[G0W0@PBE] olivine-type Cd2GeO4 (Pnma), on the r2SCAN structure: theoretical min. direct gap = 2.92 eV
[DD-RSH-CAM with spin-orbit coupling] monoclinic Na₂CdSnS₄ (C2, no. 5), on the r2SCAN+rVV10 structure: theoretical min. direct gap = 3.92 eV
[TASK] cubic copper nitride (Pm-3m, no. 221), on the r2SCAN structure: theoretical min. direct gap = 0.87 eV; vs measured: Cu3N (cubic anti-ReO3, Pm-3m): smallest direct gap = 1.68 eV (film, 300 K, FTIR transmission and reflection)
[DD-r²SCANH] orthorhombic CsDyZnTe₃ (Cmcm, no. 63), on the r2SCAN+rVV10 structure (remark: 4f levels left out): theoretical min. direct gap = 2.54 eV; vs measured: band gap = 2.12 eV (orthorhombic, approximate)
[SCAN] orthorhombic iridium(III) sulfide (Pbcn, no. 60): theoretical min. direct gap = 1.32 eV
[r²SCAN0] trigonal palladium thiophosphate (P-3m1, no. 164), on the r2SCAN+rVV10 structure: theoretical min. direct gap = 3.68 eV
[HSEsol] cubic perovskite rubidium calcium fluoride: theoretical min. direct gap = 8.79 eV; vs measured: band gap = 10.9 eV
[HSE06+D3] triclinic Na₂Be₄(B₂O₅)(BO₃)₂ (P1, no. 1): theoretical min. direct gap = 6.95 eV
[QSGW] PbBiO2Cl (Cmcm), on the r2SCAN structure: theoretical min. direct gap = 4.43 eV; vs measured: optical gap = 2.45 eV (at an unstated temperature, by diffuse reflectance, on a powder)
[CAM-B3LYP] CuN3 (I41/a), on the r2SCAN structure: theoretical min. direct gap = 5.13 eV; vs measured: band gap = 4.17 eV
[HSEsol] orthorhombic barium titanium germanate (Cmm2, no. 35): theoretical min. direct gap = 5.68 eV
[r²SCAN0] monoclinic antimony telluroiodide (C2/m, no. 12), on the r2SCAN+rVV10 structure: theoretical min. direct gap = 2.32 eV
[PBE0] chalcopyrite copper aluminum disulfide (I-42d, no. 122), on the r2SCAN structure: theoretical min. direct gap = 3.86 eV; vs measured: band gap = 3.4 eV
[r²SCANh] tetragonal barium manganese arsenide (I4/mmm, no. 139), on the r2SCAN structure: theoretical min. direct gap = 1.38 eV
[r²SCANh] beta-Bi₂Mo₂O₉: theoretical min. direct gap = 3.80 eV; vs measured: optical gap = 2.7 eV (direct transition assumed, diffuse reflectance Tauc plot)
[PBE0] orthorhombic ytterbium(II) chloride (Pbca, no. 61): theoretical min. direct gap = 4.14 eV